Simulation summary

Calculations on orthorhombic MoRu6Al5 (Immm) with r²SCAN yield a density of electronic states g(E) within roughly 0.4 eV on either side of the Fermi level of 0.496 states/eV per atom.

With HISS, we obtain for a sheet of rhombohedral SrTl2O2 (R-3m) (1 layer) a calculated direct band gap of 3.323 eV.

With HSE, we obtain for Rh substituting for Mg in akimotoite (MgSiO3) (R-3) (1 in 14) (remark: doubtful) a calculated largest gap near E_F of 2.212 eV. In the lab, undoped MgSiO3 (enstatite, Pbca) shows a band gap of 8.8 eV (300 K, normal-incidence specular reflectance).

Calculations on a neutral titanium-on-palladium antisite defect in hexagonal Ti2Pt3Pd3 (P63/mmc) (48-atom cell) with vdW-DF2 yield a density of electronic states g(E) within roughly 0.4 eV on either side of the Fermi level of 0.557 states/eV per atom.

With rVV10, we obtain for monoclinic NbVSe4 (C2/m) a density of electronic states g(E) within roughly 0.4 eV on either side of the Fermi level of 0.428 states/eV per atom, a near-E_F spin polarization of -23.81 %, a maximum local spin moment of 1.152 Bohr magnetons and a mixing enthalpy with respect to P63/mmc NbSe2 and P63/mmc VSe2 of 5.128 meV/atom.

With r2SCAN+D3(BJ), we obtain for Pt2Cu4Al9 (R3) a density of electronic states g(E) within roughly 0.4 eV on either side of the Fermi level of 0.217 states/eV per atom.

With GGA-PBEsol, we obtain for tetragonal PrAu2Si2 (I4/mmm) a near-E_F spin polarization of 83.56 % and a maximum local spin moment of 2.073 Bohr magnetons.

With r²SCAN, we obtain for Nb substituting for Hf in a sheet of HfZrS2Te2 (1 in 6) a lattice parameter a of 3.775 Å, a cell parameter along the b axis of 6.583 Å, a thickness excluding van der Waals radii of 3.788 Å, an average of the 2 shortest interatomic distances from the doping site of 2.488 Å and a relative variation of the area per atom of -1.548 %.

With LDA, we obtain for a neutral molybdenum-on-tellurium antisite defect (site 1 of 3) in trigonal MoSTe (P3m1) (36-atom cell, from the pure elements) (remark: doubtful: it includes the strain energy of another functional's geometry) a formation energy E_f of 4.0 eV.

Calculations on the monoclinic BaAgInP2 (110) surface (C2/m) (8.1 Å film) with HSE yield a calculated direct band gap of 1.484 eV.

With MS-PBEl, we obtain for the hexagonal CaPtGa (11-20) surface (P-6m2) (6.4 Å film) a density of electronic states g(E) within roughly 0.2 eV on either side of the Fermi level of 0.611 states/eV per atom.

Calculations on monoclinic LaScNiS3 (P21/m) with HSE yield a calculated ε(lowest unoccupied) − ε(highest occupied) of 0.000 eV.

Calculations on a neutral vacant palladium site (site 4 of 5) in tetragonal CrPd14Te (P4/mmm) (32-atom cell) with r²SCAN (remark: doubtful) yield a net spin magnetisation per cell of 5.023 Bohr magnetons.

Calculations on monoclinic Ti3Rh2Pt2 (C2/m) with GGA-PBEsol yield a θ_D from elastic constants of 338.7 K.

With PET-OMat-S (machine-learned potential), we obtain for hexagonal Ag5Se (P-62m) a volume per atom of 19 Å3/atom.

With GGA-PBEsol, we obtain for Cs2Rb4Au6Sb3As (Pm) a formation energy per atom of -0.4 eV atom⁻¹.

With GGA-PBEsol, we obtain for tetragonal Ti8Zn (I4/mmm) a volume per atom of 16 Å3/atom.

With vdW-DF3-opt1, we obtain for the tetragonal Pt2Ag3 (110) surface (P42/m) (8.9 Å film) (remark: doubtful: it includes the strain energy of another functional's geometry) a specific surface energy of 1.8 J/m2.

Calculations on a neutral vacant zirconium site in tetragonal Zr2Sn (I4/mcm) (24-atom cell, Zr-rich) with GGA-PBEsol yield a formation energy E_f of 3.1 eV.

With LDA, we obtain for a nitrogen-for-sulfur substitution (next to 3 Mo) in rhombohedral WMoS2Te2 (R3m) (1 in 8) (remark: doubtful: the moment doesn't fit the electron count, so bands are partly filled on this k-mesh) a net spin magnetisation per cell of 0.556 Bohr magnetons and a maximum local spin moment of 0.100 Bohr magnetons.

With r²SCAN, we obtain for the (100) surface of TiMo6 (Fmmm) (4.7 Å film) an average distance from each atom to its closest neighbor of 2.506 Å, a film thickness (nucleus to nucleus) of 3.062 Å and a minimum nearest-neighbour distance of 2.431 Å.

With r2SCAN+rVV10, we obtain for Cl substituting for O (1-fold site) in SeO2 (P212121) (1 in 16) a calculated ε(lowest unoccupied) − ε(highest occupied) of 1.208 eV.

With LDA, we obtain for the (110) surface of Nb5V (C2/m) (6.1 Å film) a vacuum work function of 3.3 eV.

With HSE, we obtain for the monoclinic CdZnSeTe (010) surface (Cc) (4.3 Å film) an electron affinity of 3.1 eV.

With r²SCAN, we obtain for ZrNiAl (P-62m) a lattice parameter a of 6.837 Å, a unit-cell edge length c of 3.518 Å, a crystal density of 6.188 g cm⁻³, an average distance from each atom to its closest neighbor of 2.571 Å and a minimum nearest-neighbour distance of 2.436 Å. Experiment gives ZrNiAl (P-62m) a = 6.915 Å (X-ray diffraction).

With HSE, we obtain for the tetragonal NaBGeO4 (100) surface (I-4) (12.1 Å film) an average distance from each atom to its closest neighbor of 1.613 Å, a film thickness (nucleus to nucleus) of 11.63 Å and a minimum nearest-neighbour distance of 1.283 Å.

With SOGGA, we obtain for the tetragonal ZrIr4Sn6 (001) surface (I-42m) (14.4 Å film) a density of electronic states g(E) within roughly 0.2 eV on either side of the Fermi level of 0.502 states/eV per atom.

Calculations on Sc2InN (Cmcm) with BLYP yield a density of electronic states g(E) within roughly 0.2 eV on either side of the Fermi level of 0.711 states/eV per atom.

Calculations on the tetragonal Rh4NiIn5 (110) surface (P4/mmm) (4.4 Å film) with HSE (remark: doubtful: it includes the strain energy of another functional's geometry) yield a specific surface energy of 1.3 J/m2.

With GGA-PBEsol, we obtain for orthorhombic Ta2NbP (Cmcm) a volume per atom of 16 Å3/atom.

Calculations on CoPtPdCu (P4mm) with r²SCAN yield a lattice parameter a of 2.720 Å and a unit-cell edge length c of 7.186 Å.

With PET-OMat-S (machine-learned potential), we obtain for Pd8ZnIn2 (C2/m) a compression modulus of 137 GPa.